Q: What does LDA give for Nb2TiVSe8 (space group C2/m)?
A: The mean density of states in a window of roughly ±0.4 eV centred on EF is 0.667 states/eV per atom, the spin polarization near the Fermi level is 15.46 % and the max. atomic spin moment ms is 0.958 μB.

Task: estimate the LDA result for CdMnPI (space group Cm) (biaxial ε∥ = +2%, (001) plane).
Answer: mean density of states in a window of roughly ±0.4 eV centred on EF 0.381 states/eV per atom, max. atomic spin moment ms 3.709 μB, strain energy per atom 1.177 meV per atom and mean in-plane normal stress in the tension-positive convention 0.320 GPa

Q: What does PBE+D3(BJ) give for Be4TeS7 (space group F-43m) (remark: doubtful)?
A: The mean density of states in a window of roughly ±0.4 eV centred on EF is 0.497 states/eV per atom.

Q: What does PBEsol give for ZrFe4Al8 (space group I4/mmm) (spins ferromagnetic)?
A: The mean density of states in a window of roughly ±0.4 eV centred on EF is 0.553 states/eV per atom, the spin polarization near the Fermi level is -18.65 % and the max. atomic spin moment ms is 1.280 μB.

Task: estimate the LDA result for Sn4GePb7 (space group Cm).
Answer: mean density of states in a window of roughly ±0.4 eV centred on EF 0.263 states/eV per atom

Task: estimate the WC result for HfCo5NiGe6 (space group Cmm2) (under 10 GPa pressure).
Answer: mean density of states in a window of roughly ±0.4 eV centred on EF 0.677 states/eV per atom and max. atomic spin moment ms 0.000 μB

Task: estimate the r2SCAN result for RuIrO4 (space group P21/c) (biaxial ε∥ = -4.5%, (001) plane).
Answer: mean density of states in a window of roughly ±0.4 eV centred on EF 0.529 states/eV per atom, strain energy per atom 66.96 meV per atom and mean in-plane normal stress in the tension-positive convention -24.85 GPa

Task: estimate the PBE+D3(BJ) result for Janus PtSSe (space group P3m1) (ordered P3m1 structure with 100% unlike-atom pairs).
Answer: mean density of states in a window of roughly ±0.4 eV centred on EF 0.185 states/eV per atom and total energy minus that of the P3m1 configuration in which 60% of pairs are unlike -4.514 meV per atom

Q: What does PBE give for Ti4Pt3NiSi8 (space group Pm) ([001] axis strained uniaxially by +1%)?
A: The mean density of states in a window of roughly ±0.4 eV centred on EF is 0.588 states/eV per atom, the strain energy per atom is 0.631 meV per atom and the tension-positive uniaxial stress is 1.176 GPa.

Task: estimate the PBEsol result for TiTa8AlC6 (space group P-6m2).
Answer: mean density of states in a window of roughly ±0.4 eV centred on EF 0.452 states/eV per atom, spin polarization near the Fermi level 2.92 % and max. atomic spin moment ms 0.241 μB

Q: What does PBEsol give for Co2Pt5NiSi8 (space group Cm) (+2% uniaxial strain along [100], other dimensions held)?
A: The mean density of states in a window of roughly ±0.4 eV centred on EF is 0.268 states/eV per atom, the strain energy per atom is 5.049 meV per atom and the tension-positive uniaxial stress is 5.881 GPa.

Q: What does BLYP give for FeCu3Co4Mn4Ni4 (space group I4mm)?
A: The mean density of states in a window of roughly ±0.4 eV centred on EF is 0.946 states/eV per atom, the spin polarization near the Fermi level is -4.71 % and the max. atomic spin moment ms is 2.866 μB.

Task: estimate the r2SCAN+D3(BJ) result for W2Nb2S7Se (space group Pm).
Answer: mean density of states in a window of roughly ±0.4 eV centred on EF 0.406 states/eV per atom

Q: What does PBE give for WGe2SiO8 (space group Imm2) (under 4 GPa pressure)?
A: The mean density of states in a window of roughly ±0.4 eV centred on EF is 0.208 states/eV per atom.

Q: What does PBE give for GaAl5PAs5 (space group P3m1) (biaxial ε∥ = -0.75%, (0001) plane)?
A: The mean density of states in a window of roughly ±0.4 eV centred on EF is 0.282 states/eV per atom, the strain energy per atom is 1.102 meV per atom and the mean in-plane normal stress in the tension-positive convention is -1.165 GPa.

Q: What does PBEsol+D3(BJ)-ATM give for Mo3NbS8 (space group P-6m2)?
A: The mean density of states in a window of roughly ±0.4 eV centred on EF is 0.189 states/eV per atom.

Q: What does r2SCAN give for TaWS2Se2 (space group P3m1) (biaxial ε∥ = -0.5%, (0001) plane)?
A: The mean density of states in a window of roughly ±0.4 eV centred on EF is 0.318 states/eV per atom.

Task: estimate the WC result for V3Co4NiSi4 (space group Pm) (biaxial ε∥ = -2.4%, (001) plane).
Answer: mean density of states in a window of roughly ±0.4 eV centred on EF 0.915 states/eV per atom, spin polarization near the Fermi level 4.46 % and max. atomic spin moment ms 0.782 μB

Q: What does PBEsol give for Na2IrO3 (space group C2/m)?
A: The mean density of states in a window of roughly ±0.4 eV centred on EF is 0.474 states/eV per atom, the spin polarization near the Fermi level is -40.03 % and the max. atomic spin moment ms is 0.453 μB.
As measured, it has an ordered moment of 0.22 μB (for Ir, at a low temperature, by neutron diffraction, on a single crystal).

Task: estimate the r2SCAN result for Pt8GeSi7 (space group Cm).
Answer: mean density of states in a window of roughly ±0.4 eV centred on EF 0.230 states/eV per atom

Task: estimate the AM05 result for potassium trifluorocobaltate(II) (space group P4/mmm) ([100] axis strained uniaxially by -1%).
Answer: mean density of states in a window of roughly ±0.4 eV centred on EF 0.705 states/eV per atom, max. atomic spin moment ms 2.622 μB, strain energy per atom 0.234 meV per atom and tension-positive uniaxial stress -0.940 GPa
In experiments on unstrained KCoF3 (P4/mmm), the ordered moment is 3.33 μB (powder, for Co, neutron diffraction).

Task: estimate the vdW-DF result for TaNb5Mo6Al4 (space group C2) (biaxial ε∥ = -2.4%, (001) plane).
Answer: mean density of states in a window of roughly ±0.4 eV centred on EF 0.837 states/eV per atom

Task: estimate the PBEsol result for HfSnZr2O6Te2 (space group Fmm2) (remark: doubtful).
Answer: mean density of states in a window of roughly ±0.4 eV centred on EF 0.143 states/eV per atom

Q: What does PBEsol give for WMoN2 (space group P3m1) (biaxial ε∥ = +0.75%, (0001) plane)?
A: The mean density of states in a window of roughly ±0.4 eV centred on EF is 0.395 states/eV per atom.